DFT results

We ran SevenNet-0 (machine-learned potential) on Zn2CdMg3O6 [Cm, #8] (remark: without LO-TO splitting) and found that its highest phonon wavenumber at q = 0 (without LO–TO splitting) is 558 cm^-1.
When Zr4HfO10 [I4/m, #87] (+1.5% isotropic strain within the (100) plane) is calculated with SevenNet-l3i5 (machine-learned potential) (remark: without LO-TO splitting), the highest phonon wavenumber at q = 0 (without LO–TO splitting) is 611 cm^-1.
When InC [P6_3mc, #186] (cell parameters taken from InN) is calculated with SevenNet-0 (machine-learned potential) (remark: without LO-TO splitting), the highest phonon wavenumber at q = 0 (without LO–TO splitting) is 482 cm^-1.
When Na2TaNbO6 [R3] (-3% biaxial strain in the (0001) plane) is calculated with PBE (remark: without LO-TO splitting), the highest phonon wavenumber at q = 0 (without LO–TO splitting) is 916 cm^-1.
Measurements on CsBr (Pm-3m) at ambient pressure find a highest zone-centre phonon of 76.39 cm⁻¹ (measured phonon dispersion). We ran PBEsol on rock-salt CsBr (under 3 GPa) (remark: without LO-TO splitting) and found that its highest phonon wavenumber at q = 0 (without LO–TO splitting) is 104 cm^-1.
As measured, InN (F-43m) has a highest zone-centre phonon of 457 cm⁻¹ (film, Raman scattering). When rock-salt InN [Fm-3m, #225] (+0.75% uniaxial strain parallel to [001]) is calculated with GFN1-xTB (tight binding) (remark: without LO-TO splitting), the highest phonon wavenumber at q = 0 (without LO–TO splitting) is 260 cm^-1.
When 1T-TaSe2 [P-3m1] is calculated with r2SCAN+rVV10 (remark: without LO-TO splitting), the highest phonon wavenumber at q = 0 (without LO–TO splitting) is 267 cm^-1.
We ran PET-MAD-S 1.6 (machine-learned potential) on LiTaO3 [Pm-3m] (remark: without LO-TO splitting) and found that its highest phonon wavenumber at q = 0 (without LO–TO splitting) is 607 cm^-1.
We ran PET-OMat-S (machine-learned potential) on Ni12PtCoMn2 [I4/mmm, #139] (remark: without LO-TO splitting) and found that its highest phonon wavenumber at q = 0 (without LO–TO splitting) is 282 cm^-1.
As measured, unstrained SnO2 (rutile, P42/mnm) has a highest zone-centre phonon of 782 cm⁻¹ (single crystal, B2g, Raman active). We ran r2SCAN on rutile SnO2 [P4_2/mnm, #136] (-1% isotropic strain within the (110) plane) (remark: without LO-TO splitting) and found that its highest phonon wavenumber at q = 0 (without LO–TO splitting) is 785 cm^-1.
When CdPbSe2 [R3m, #160] is calculated with PET-OMat-S (machine-learned potential) (remark: without LO-TO splitting), the highest phonon wavenumber at q = 0 (without LO–TO splitting) is 172 cm^-1.
When Ca2AsF [P-3m1] is calculated with PET-MAD-S 1.6 (machine-learned potential) (remark: without LO-TO splitting), the highest phonon wavenumber at q = 0 (without LO–TO splitting) is 254 cm^-1.